According to r2SCAN, LuNi2B2C (I4/mmm) (+1.5% uniaxial strain along [001]) has a lattice constant a of 3.424 Å, a lattice constant c of 10.73 Å, a density of 8.609 g/cm³, a mean distance to the nearest neighbour of 1.845 Å, a shortest distance from Lu to its first shell of neighbours of 2.421 Å and a longest distance from Lu to its first shell of neighbours of 2.421 Å. As measured, unstrained LuNi2B2C (I4/mmm) has a = 3.472 Å (298 K).
At the r2SCAN+rVV10 level, Bi$_2$PbS$_4$ (R$\bar{3}$m) (keeping the CaBi$_2$S$_4$ lattice) (remark: without LO-TO splitting) shows a highest zone-center phonon of 269 cm-1.
At the PET-OMat-S (machine-learned potential) level, AlGa$_2$LaMg (I$\bar{4}$m2) shows a formation energy of -0.49 eV/atom.
According to HSE06, AlIn$_6$P$_7$ (R3m) has a calculated band gap of 1.61 eV.
At the HSE06 level, F$_6$NiSn (R$\bar{3}$) shows a volume of 14.0 Å³/atom. As measured, it has a volume of 13.18 Å³/atom (diffraction).
At the r2SCAN level, AlCGaLaMn$_2$ (P4mm) shows a density of states within about 0.2 eV of the Fermi level of 0.380 states/eV per atom, a spin polarisation near the Fermi level of 36.97 % and a largest spin moment on one atom of 2.935 μB.
At the r2SCAN level, Mg2GeZnO4 (Pmm2) shows a density of 4.664 g/cm³, a mean distance to the nearest neighbour of 2.027 Å, a lattice constant a of 4.145 Å, a lattice constant b of 6.589 Å, a lattice constant c of 3.267 Å and a mean distance from the Ge site to its 4 nearest neighbours of 2.110 Å.
According to r2SCAN, ZnSc4Zr (P4/mmm) has a volume of 22.6 Å³/atom.
At the HLE16 level, LiAgLuBiTe4 (P2/m) shows an electron effective mass of 0.19 m_e.
At the LDA level, lead(IV) sulfide (PbS$_2$) (Pnnm) shows a calculated smallest direct gap of 0.769 eV.
At the SevenNet-l3i5 (machine-learned potential) level, IIn$_3$STe (P3m1) shows an elastic constant C44 of 11.38 GPa, a Poisson's ratio (Hill average) of 0.352, a longitudinal speed of sound in a polycrystal of 2.431 km/s, a transverse speed of sound in a polycrystal of 1.161 km/s and an elastic Debye temperature of 123.2 K.
According to vdW-DF3-opt2, CH4 (I-43m) (at 2 GPa) (remark: without LO-TO splitting) has a highest zone-center phonon of 3106 cm-1.
At the HSE06 level, ClF$_2$K (C2/m) shows a calculated smallest direct gap of 5.470 eV.
At the PBEsol level, Cu4As (I4/m) (-1.2% uniaxial strain along [110]) shows a lowest optical phonon at the zone centre (negative if imaginary) of 117.0 cm⁻¹.
According to r2SCAN, strontium disilicide (SrSi$_2$) (P4$_3$32) has a longitudinal speed of sound in a polycrystal of 5.695 km/s, a transverse speed of sound in a polycrystal of 3.216 km/s and an elastic Debye temperature of 372.8 K. In the lab, SrSi2 (P4332) shows a Debye temperature of 380 K (polycrystal, from elastic constants, quoted from Hashimoto et al.).
At the revTPSS level, MgSiN2 (R-3m) shows a volume of 13.1 Å³/atom.